Crystal & Space group & System & Method & Calculated bandgap [eV] & observed \\
\hline
aluminum diboride & P6/mmm & under uniaxial strain of +2% in the [11-20] direction & GGA-PBEsol & 0.00 & - \\
β-hafnium & - & - & HSE & 0.00 & Hf (P63/mmc): band gap = 0 eV (a metal, no gap) \\
ordered ZrS$_{0.2}$Se$_{1.8}$ & P3m1 & under an applied pressure of 4.5 GPa & TASK & 0.50 & - \\
In$_{2}$AlSbAs$_{2}$ & P-3m1 & - & revTPSS & 0.00 & - \\